Calculated properties

| crystal | symmetry | system | method | result | expt. |
|---|---|---|---|---|---|
| hexagonal Li2NF | P-6m2 | at 15 gigapascals | GGA-PBEsol | lattice constant a 2.858 Å; lattice constant c 8.404 Å; density 2.619 g/cm³; mean distance to the nearest neighbour 1.773 Å; shortest distance from F to its first shell of neighbours 1.956 Å; longest distance from F to its first shell of neighbours 2.030 Å | - |
| orthorhombic Ag3CuIn4 | Pmm2 | - | r2SCAN meta-GGA | lattice constant a 3.142 Å; lattice constant b 8.772 Å; lattice constant c 5.915 Å; density 8.621 g/cm³; mean distance to the nearest neighbour 2.817 Å; shortest distance from In to its first shell of neighbours 2.755 Å | - |
| tetragonal CsNaPdI2Br4 | I-4m2 | at 6 gigapascals | r2SCAN meta-GGA | lattice constant a 7.708 Å; lattice constant c 8.535 Å; density 5.473 g/cm³; mean distance to the nearest neighbour 2.726 Å; shortest distance from Na to its first shell of neighbours 3.472 Å; longest distance from Na to its first shell of neighbours 3.472 Å | - |
| rhombohedral LiFe2Ni3O8 | R3m | - | PBE+U | lattice constant a 5.897 Å; lattice constant c 14.41 Å | - |
| rhombohedral ordered Hf0.25Zr0.75S2 | R-3m | at 7.5 gigapascals | GGA-PBE | lattice constant a 4.330 Å; lattice constant c 42.42 Å; density 5.126 g/cm³; mean distance to the nearest neighbour 2.645 Å; mean distance from the S site to its 4 nearest neighbours 2.651 Å | - |
| tetragonal RbKMnF4 | I4mm | - | GGA-PBEsol | lattice constant a 4.215 Å; lattice constant c 13.44 Å; density 3.554 g/cm³; mean distance to the nearest neighbour 2.264 Å | - |
| orthorhombic SnGe2SiO8 | Cmmm | - | GGA-PBEsol | lattice constant a 6.235 Å; lattice constant b 6.347 Å; lattice constant c 5.866 Å; density 6.010 g/cm³; mean distance to the nearest neighbour 1.861 Å | - |
| trigonal CaAl2Ge2 | P-3m1 | uniaxial strain ε = -0.8% along [0001] | GGA-PBE | lattice constant a 4.211 Å; lattice constant c 7.102 Å; density 3.644 g/cm³; mean distance to the nearest neighbour 2.656 Å; shortest distance from Ca to its first shell of neighbours 3.047 Å; longest distance from Ca to its first shell of neighbours 3.047 Å | unstrained CaAl2Ge2 (P-3m1): a = 4.176, c = 7.177 Å (293 K, diffraction) |